First-principles data

At the PBEsol level, Sn$_2$Al$_2$La$_3$ in Immm shows a volume of 28.2 Å³/atom.

According to r2SCAN+D3(BJ), Ti$_2$N (dititanium nitride) in P-31m has a volume of 12.0 Å³/atom. Experiment gives Ti2N (I41/amd) a volume of 12.58 Å³/atom (diffraction).

According to r2SCAN, VTiO$_4$ in Pmma has a volume of 11.2 Å³/atom.

According to rVV10, InSb$_3$S$_6$ in Cmc2$_1$ has a volume of 26.7 Å³/atom.